Calculated properties

BaCuTeF (P4/nmm)
functional: LDA
ΔHf: -2.05 eV atom⁻¹

Ruddlesden-Popper Sr2TiO4
functional: SCAN
computed min. direct gap: 2.570 eV

CoTi (Pm-3m), with the lattice vectors of CoFe
functional: MACE-MPA-0 (machine-learned potential)
Hill-averaged shear modulus GH: 39.69 GPa
E_VRH: 112.9 GPa
elastic stiffness constant C11: 256.4 GPa
elastic stiffness constant C12: 233.2 GPa
elastic stiffness constant C44: 84.53 GPa
Poisson's ratio (Hill): 0.422
experiment: unstrained CoTi (Pm-3m): shear modulus = 54 GPa, Young's modulus = 143 GPa, C11 = 203 GPa (rectangular parallelepiped resonance), C12 = 129 GPa (rectangular parallelepiped resonance), C44 = 68 GPa (rectangular parallelepiped resonance)

MgScGaO4 (R3m), (0001)-plane biaxial strain: +1.6%
functional: PBEsol
out-of-plane strain normal to (0001): -1.548 %

zinc-blende BP (F-43m)
functional: PBE
Hill-averaged shear modulus GH: 162.4 GPa
E_VRH: 364.5 GPa
elastic stiffness constant C11: 338.6 GPa
elastic stiffness constant C12: 71.95 GPa
elastic stiffness constant C44: 185.3 GPa
experiment: shear modulus = 136 GPa, Young's modulus = 324 GPa, C11 = 354 GPa (single crystal, picosecond interferometry at room temperature), C12 = 100 GPa (293 K), C44 = 160 GPa (293 K)

Ca2TiRuO6 (I4/m)
functional: PBE+rVV10L
volume per atom: 11.5 Å³ per atom

Rb4PtPdF12 (R-3m), at 1.5 GPa
functional: PBE
a: 6.061 Å
length of lattice vector c: 29.70 Å
mass density: 4.594 g/cc
mean nearest-neighbour distance: 2.193 Å
shortest bond length from F to its first coordination sphere: 1.939 Å
longest F bond length in the first coordination shell: 1.969 Å

Ca6Bi3Br2Cl (P31m)
functional: PBEsol
remark: doubtful
hole conductivity effective mass (directional harmonic mean): 0.659 m_e

ordered Zn0.25Cd0.75Se (I-42m), -0.8% [110] uniaxial strain
functional: PBE+D3(BJ)
volume per atom: 23.4 Å³ per atom

B3N2P (Imm2), -0.8% [100] uniaxial strain
functional: GFN1-xTB (tight binding)
volume per atom: 7.7 Å³ per atom

PdTa2S4Se2, 2D sheet, strained +0.5% along both in-plane axes
functional: PBE
mean nearest-neighbour distance: 2.456 Å
thickness d from the bottommost to the topmost atom: 3.632 Å
shortest bond length from Ta to its first coordination sphere: 2.491 Å
longest Ta bond length in the first coordination shell: 2.766 Å

KNi2Se2 (I4/mmm)
functional: PBEsol
volume per atom: 19.2 Å³ per atom
experiment: volume = 20.49 Å³/atom (diffraction)

ordered Sn0.5Ge0.5O2 (P-3m1)
functional: HSEsol
computed min. direct gap: 3.103 eV

CuPt-ordered Ga2PAs (R3m)
functional: GFN1-xTB (tight binding)
Hill-averaged shear modulus GH: 33.60 GPa
E_VRH: 85.57 GPa
elastic stiffness constant C11: 113.8 GPa
elastic stiffness constant C12: 42.73 GPa
elastic stiffness constant C13: 33.59 GPa
elastic stiffness constant C33: 119.1 GPa

InNO4 (P3221)
functional: PBE
volume per atom: 10.4 Å³ per atom

ScNbS4 (P2/m), (100)-plane biaxial strain: +1.5%
functional: PBE+D3(BJ)
a: 5.520 Å
b lattice parameter: 3.540 Å
length of lattice vector c: 6.231 Å
mass density: 3.629 g/cc
mean nearest-neighbour distance: 2.466 Å
shortest bond length from Sc to its first coordination sphere: 2.539 Å

ScSi2TaO8 (I-4m2), (110)-plane biaxial strain: +1.5%, cell clamped out of plane
functional: r²SCANh
computed min. direct gap: 5.170 eV

InVO4-I
functional: PBEsol
a: 10.32 Å
b lattice parameter: 9.437 Å
length of lattice vector c: 7.066 Å
mass density: 4.590 g/cc
mean nearest-neighbour distance: 1.773 Å
conventional unit-cell parameter β: 104.9 deg
experiment: a = 10.271, b = 9.403, c = 7.038 Å (powder X-ray diffraction, on the paper's own axes); InVO4 (phase not stated): density = 4.61 g/cm³ (crystalline phase)

Li2O (Pn-3m)
functional: HSEsol
computed electronic band gap: 4.12 eV
experiment: Li2O (Fm-3m): optical gap = 6.6 eV (optical absorption)

ZrMoSe4 (P-6m2)
functional: rVV10
ΔHf: -0.80 eV atom⁻¹

LiZnN (F-43m), (110)-plane biaxial strain: -0.8%
functional: PBE+D3
computed min. direct gap: 0.750 eV
experiment: unstrained LiZnN (F-43m): band gap = 1.91 eV (at an unstated temperature)

InNaO (P4/mmm)
functional: PBE
electronic density of states near the Fermi level (within about 0.2 eV): 0.218 states/eV per atom

AuCu3Sb4 (P2/m)
functional: PW91
ΔHf: 0.00 eV atom⁻¹

AuBiSe2 (P3m1), under 8 GPa pressure
functional: PBE+D3(BJ)
computed electronic band gap: 0.00 eV

NaBaHfBiO6 (F-43m), -1.5% [110] uniaxial strain
functional: r2SCAN
remark: doubtful
electron effective mass: 0.36 m_e

Mg3CrAu10Hg2 (Pmm2)
functional: PBE
volume per atom: 18.2 Å³ per atom

AgGaSeTe (P3m1)
functional: PBEsol
computed electronic band gap: 0.00 eV

HfTi3O8 (P-4m2)
functional: PBE
computed min. direct gap: 2.203 eV

Mg2GeO4 (P-3m1)
functional: PBE
lowest Γ-point phonon frequency excluding acoustic modes (imaginary reported as negative): 122.2 1/cm
average electronic part of the relative permittivity: 3.146
long-wavelength refractive index n∞ averaged over polarisation directions: 1.774
ne − no: 0.072
experiment: Mg2GeO4 (spinel, Fd-3m): refractive index = 1.768 (at 589 nm)

RbVMnO6 (Imma)
functional: vdW-DF-C09
remark: doubtful: it includes the strain energy of another functional's geometry
ΔHf: -1.99 eV atom⁻¹

Zr2Si2SO7 (Cm)
functional: LDA
hole conductivity effective mass (directional harmonic mean): 1.566 m_e

Hg3S2Te (C2), C2 order with 27% unlike pairs
functional: LDA
volume per atom: 23.8 Å³ per atom